Computed values

compound; symmetry; theory; volume per atom [Å3/atom]; experimental value
Bi2O2Se; Immm; PBEsol; 22.4; Bi2O2Se (I4/mmm): volume 18.49 Å³/atom (diffraction)
In2Ga2S3Se; R3m; rVV10; 25.7; -
HgZn4Te5; P3m1; Stillinger-Weber (force field); 29.4; -
Ga3PdSc3Ge2; P-62m; BEEF-vdW; 18.0; -
PbSc3; P63/mmc; r²SCAN; 23.5; -
IrLaCa2Ba; P4/mmm; r2SCAN+rVV10; 37.1; -
InB4P5; R3m; TM; 13.6; -
Ag2CaO4; I41/a; BEEF-vdW; 13.5; -